Simulation summary

Within Boltzmann equation in r2SCAN, MgCdZn2O4 (space group Pmn21) (temperature: 300) is found to have an isotropic average of the lattice thermal conductivity at room temperature at the r2SCAN level of 11.3 W/mK, a minimum principal component of κ_ph(300 K) from the BTE at the r²SCAN level of 9.09 W/mK, a κ_L,max/κ_L,min at room temperature (r2SCAN, BTE) of 1.43, a mean relative spectral width of the phonon modes at room temperature from Boltzmann transport theory at the r²SCAN level of 1.10 % and a Wigner coherence term as a fraction of the total lattice thermal conductivity at room temperature (r2SCAN, Boltzmann transport) of 2.00 %.
Within Boltzmann equation in r2SCAN, ordered Mg0.75Hg0.25Te (space group I-42m, no. 121) (temperature: 300) is found to have an isotropic average of the lattice thermal conductivity at room temperature at the r2SCAN level of 2.14 W/mK, a minimum principal component of κ_ph(300 K) from the BTE at the r²SCAN level of 2.01 W/mK, a κ_L,max/κ_L,min at room temperature (r2SCAN, BTE) of 1.10, a mean relative spectral width of the phonon modes at room temperature from Boltzmann transport theory at the r²SCAN level of 1.65 % and a Wigner coherence term as a fraction of the total lattice thermal conductivity at room temperature (r2SCAN, Boltzmann transport) of 3.49 %.
ordered GaAs0.5P0.5 (space group P-4m2, no. 115) (temperature: 300) was studied in Boltzmann equation in r2SCAN, where its isotropic average of the lattice thermal conductivity at room temperature at the r2SCAN level equals 37.11 W/mK, its minimum principal component of κ_ph(300 K) from the BTE at the r²SCAN level equals 30.63 W/mK, its κ_L,max/κ_L,min at room temperature (r2SCAN, BTE) equals 1.32, its mean relative spectral width of the phonon modes at room temperature from Boltzmann transport theory at the r²SCAN level equals 0.52 % and its Wigner coherence term as a fraction of the total lattice thermal conductivity at room temperature (r2SCAN, Boltzmann transport) equals 0.21 %. As measured, GaAs0.5P0.5 (alloy, F-43m) has a thermal conductivity of 14 W/(m K) (polycrystal, 273 K, Te-, Se- or Si-doped, n = 2-4e18 cm-3).
Within Boltzmann equation in r2SCAN, Al2TeS2 (space group Cc) (temperature: 300) is found to have an isotropic average of the lattice thermal conductivity at room temperature at the r2SCAN level of 3.65 W/mK, a minimum principal component of κ_ph(300 K) from the BTE at the r²SCAN level of 2.86 W/mK, a κ_L,max/κ_L,min at room temperature (r2SCAN, BTE) of 1.79, a mean relative spectral width of the phonon modes at room temperature from Boltzmann transport theory at the r²SCAN level of 1.06 % and a Wigner coherence term as a fraction of the total lattice thermal conductivity at room temperature (r2SCAN, Boltzmann transport) of 2.81 %.
MnIrO4 (space group Cmmm) (temperature: 300) was studied in Boltzmann equation in r2SCAN (remark: without scattering by electrons or spins; metallic, and in good metals electrons carry most of the heat; the lattice part leaves out scattering by electrons, so may be too high), where its isotropic average of the lattice thermal conductivity at room temperature at the r2SCAN level equals 38.81 W/mK, its minimum principal component of κ_ph(300 K) from the BTE at the r²SCAN level equals 27.86 W/mK and its κ_L,max/κ_L,min at room temperature (r2SCAN, BTE) equals 2.04.
ZnSnN2 (space group P3m1) (temperature: 300) was studied in Boltzmann equation in r2SCAN, where its isotropic average of the lattice thermal conductivity at room temperature at the r2SCAN level equals 7.63 W/mK, its minimum principal component of κ_ph(300 K) from the BTE at the r²SCAN level equals 7.35 W/mK, its κ_L,max/κ_L,min at room temperature (r2SCAN, BTE) equals 1.11, its mean relative spectral width of the phonon modes at room temperature from Boltzmann transport theory at the r²SCAN level equals 5.00 % and its Wigner coherence term as a fraction of the total lattice thermal conductivity at room temperature (r2SCAN, Boltzmann transport) equals 4.00 %.
ordered Mg0.5Cd0.5Se (space group I-42d, no. 122) (temperature: 300) was studied in Boltzmann equation in r2SCAN, where its isotropic average of the lattice thermal conductivity at room temperature at the r2SCAN level equals 5.87 W/mK, its minimum principal component of κ_ph(300 K) from the BTE at the r²SCAN level equals 5.79 W/mK, its κ_L,max/κ_L,min at room temperature (r2SCAN, BTE) equals 1.02, its mean relative spectral width of the phonon modes at room temperature from Boltzmann transport theory at the r²SCAN level equals 1.07 % and its Wigner coherence term as a fraction of the total lattice thermal conductivity at room temperature (r2SCAN, Boltzmann transport) equals 1.90 %.
Within Boltzmann equation in r2SCAN, thortveitite-type scandium pyrosilicate (temperature: 300) is found to have an isotropic average of the lattice thermal conductivity at room temperature at the r2SCAN level of 9.68 W/mK, a minimum principal component of κ_ph(300 K) from the BTE at the r²SCAN level of 8.76 W/mK, a κ_L,max/κ_L,min at room temperature (r2SCAN, BTE) of 1.19, a mean relative spectral width of the phonon modes at room temperature from Boltzmann transport theory at the r²SCAN level of 1.82 % and a Wigner coherence term as a fraction of the total lattice thermal conductivity at room temperature (r2SCAN, Boltzmann transport) of 4.33 %. When it is measured, the thermal conductivity is 9.3 W/(m K) (polycrystal, 295 K, steady-state thermoreflectance).
MgTiN2 (space group P2/c, no. 13) (temperature: 300) was studied in Boltzmann equation in r2SCAN, where its isotropic average of the lattice thermal conductivity at room temperature at the r2SCAN level equals 5.56 W/mK, its minimum principal component of κ_ph(300 K) from the BTE at the r²SCAN level equals 3.85 W/mK, its κ_L,max/κ_L,min at room temperature (r2SCAN, BTE) equals 1.80, its mean relative spectral width of the phonon modes at room temperature from Boltzmann transport theory at the r²SCAN level equals 5.60 % and its Wigner coherence term as a fraction of the total lattice thermal conductivity at room temperature (r2SCAN, Boltzmann transport) equals 13.05 %.
Within Boltzmann equation in r2SCAN, ZnBeO2 (space group Pna21, no. 33) (temperature: 300) is found to have an isotropic average of the lattice thermal conductivity at room temperature at the r2SCAN level of 22.97 W/mK, a minimum principal component of κ_ph(300 K) from the BTE at the r²SCAN level of 20.74 W/mK, a κ_L,max/κ_L,min at room temperature (r2SCAN, BTE) of 1.17, a mean relative spectral width of the phonon modes at room temperature from Boltzmann transport theory at the r²SCAN level of 0.91 % and a Wigner coherence term as a fraction of the total lattice thermal conductivity at room temperature (r2SCAN, Boltzmann transport) of 1.62 %.
LiTaTeO6 (space group P-31c, no. 163) (temperature: 300) was studied in Boltzmann equation in r2SCAN, where its isotropic average of the lattice thermal conductivity at room temperature at the r2SCAN level equals 12.7 W/mK, its minimum principal component of κ_ph(300 K) from the BTE at the r²SCAN level equals 10.30 W/mK, its κ_L,max/κ_L,min at room temperature (r2SCAN, BTE) equals 1.69, its mean relative spectral width of the phonon modes at room temperature from Boltzmann transport theory at the r²SCAN level equals 1.55 % and its Wigner coherence term as a fraction of the total lattice thermal conductivity at room temperature (r2SCAN, Boltzmann transport) equals 3.35 %.
ordered Mg0.75Zn0.25S (space group Pmn21, no. 31) (temperature: 300) was studied in Boltzmann equation in r2SCAN, where its isotropic average of the lattice thermal conductivity at room temperature at the r2SCAN level equals 13.85 W/mK, its minimum principal component of κ_ph(300 K) from the BTE at the r²SCAN level equals 12.79 W/mK, its κ_L,max/κ_L,min at room temperature (r2SCAN, BTE) equals 1.13, its mean relative spectral width of the phonon modes at room temperature from Boltzmann transport theory at the r²SCAN level equals 0.80 % and its Wigner coherence term as a fraction of the total lattice thermal conductivity at room temperature (r2SCAN, Boltzmann transport) equals 1.41 %.
LuMoO4 (space group P-1, no. 2) (temperature: 300) was studied in Boltzmann equation in r2SCAN, where its isotropic average of the lattice thermal conductivity at room temperature at the r2SCAN level equals 7.75 W/mK, its minimum principal component of κ_ph(300 K) from the BTE at the r²SCAN level equals 5.56 W/mK, its κ_L,max/κ_L,min at room temperature (r2SCAN, BTE) equals 1.76, its mean relative spectral width of the phonon modes at room temperature from Boltzmann transport theory at the r²SCAN level equals 1.60 % and its Wigner coherence term as a fraction of the total lattice thermal conductivity at room temperature (r2SCAN, Boltzmann transport) equals 3.18 %.
rhombohedral bismuth(III) telluride (space group R-3m, no. 166) (temperature: 300) was studied in Boltzmann equation in r2SCAN+rVV10, where its isotropic average of the lattice thermal conductivity at room temperature at the r2SCAN level equals 1.72 W/mK, its minimum principal component of κ_ph(300 K) from the BTE at the r²SCAN level equals 0.75 W/mK, its κ_L,max/κ_L,min at room temperature (r2SCAN, BTE) equals 2.93, its mean relative spectral width of the phonon modes at room temperature from Boltzmann transport theory at the r²SCAN level equals 2.11 % and its Wigner coherence term as a fraction of the total lattice thermal conductivity at room temperature (r2SCAN, Boltzmann transport) equals 5.05 %. Experimentally, Bi2Te3 (R-3m) has a thermal conductivity of 1.6 W/(m K) (298 K, lattice part).
AgCuZnSiTe4 (space group I-4) (temperature: 300) was studied in Boltzmann equation in r2SCAN, where its isotropic average of the lattice thermal conductivity at room temperature at the r2SCAN level equals 3.25 W/mK, its minimum principal component of κ_ph(300 K) from the BTE at the r²SCAN level equals 2.91 W/mK, its κ_L,max/κ_L,min at room temperature (r2SCAN, BTE) equals 1.17, its mean relative spectral width of the phonon modes at room temperature from Boltzmann transport theory at the r²SCAN level equals 1.97 % and its Wigner coherence term as a fraction of the total lattice thermal conductivity at room temperature (r2SCAN, Boltzmann transport) equals 2.79 %.
Li2ZnMnF6 (space group R3) (temperature: 300) was studied in Boltzmann equation in r2SCAN (remark: without scattering by spins), where its isotropic average of the lattice thermal conductivity at room temperature at the r2SCAN level equals 2.72 W/mK, its minimum principal component of κ_ph(300 K) from the BTE at the r²SCAN level equals 2.69 W/mK and its κ_L,max/κ_L,min at room temperature (r2SCAN, BTE) equals 1.03.
Sc2InO (space group P63/mmc) (temperature: 300) was studied in Boltzmann equation in r2SCAN (remark: without scattering by electrons; metallic, and in good metals electrons carry most of the heat; the lattice part leaves out scattering by electrons, so may be too high), where its isotropic average of the lattice thermal conductivity at room temperature at the r2SCAN level equals 10.21 W/mK, its minimum principal component of κ_ph(300 K) from the BTE at the r²SCAN level equals 7.46 W/mK and its κ_L,max/κ_L,min at room temperature (r2SCAN, BTE) equals 1.55.
ordered Sr0.8Ca0.2O (space group R-3m, no. 166) (temperature: 300) was studied in Boltzmann equation in r2SCAN, where its isotropic average of the lattice thermal conductivity at room temperature at the r2SCAN level equals 7.43 W/mK, its minimum principal component of κ_ph(300 K) from the BTE at the r²SCAN level equals 7.04 W/mK, its κ_L,max/κ_L,min at room temperature (r2SCAN, BTE) equals 1.08, its mean relative spectral width of the phonon modes at room temperature from Boltzmann transport theory at the r²SCAN level equals 2.80 % and its Wigner coherence term as a fraction of the total lattice thermal conductivity at room temperature (r2SCAN, Boltzmann transport) equals 4.80 %.
barium magnesium tantalum oxide (space group P63/mmc, no. 194) (temperature: 300) was studied in Boltzmann equation in r2SCAN, where its isotropic average of the lattice thermal conductivity at room temperature at the r2SCAN level equals 3.19 W/mK, its minimum principal component of κ_ph(300 K) from the BTE at the r²SCAN level equals 3.19 W/mK, its κ_L,max/κ_L,min at room temperature (r2SCAN, BTE) equals 1.00, its mean relative spectral width of the phonon modes at room temperature from Boltzmann transport theory at the r²SCAN level equals 2.25 % and its Wigner coherence term as a fraction of the total lattice thermal conductivity at room temperature (r2SCAN, Boltzmann transport) equals 11.82 %.
Within Boltzmann equation in r2SCAN, ordered Mg0.5Zn0.5O (space group Pna21, no. 33) (temperature: 300) is found to have an isotropic average of the lattice thermal conductivity at room temperature at the r2SCAN level of 25.6 W/mK, a minimum principal component of κ_ph(300 K) from the BTE at the r²SCAN level of 24.29 W/mK, a κ_L,max/κ_L,min at room temperature (r2SCAN, BTE) of 1.15, a mean relative spectral width of the phonon modes at room temperature from Boltzmann transport theory at the r²SCAN level of 0.86 % and a Wigner coherence term as a fraction of the total lattice thermal conductivity at room temperature (r2SCAN, Boltzmann transport) of 1.01 %.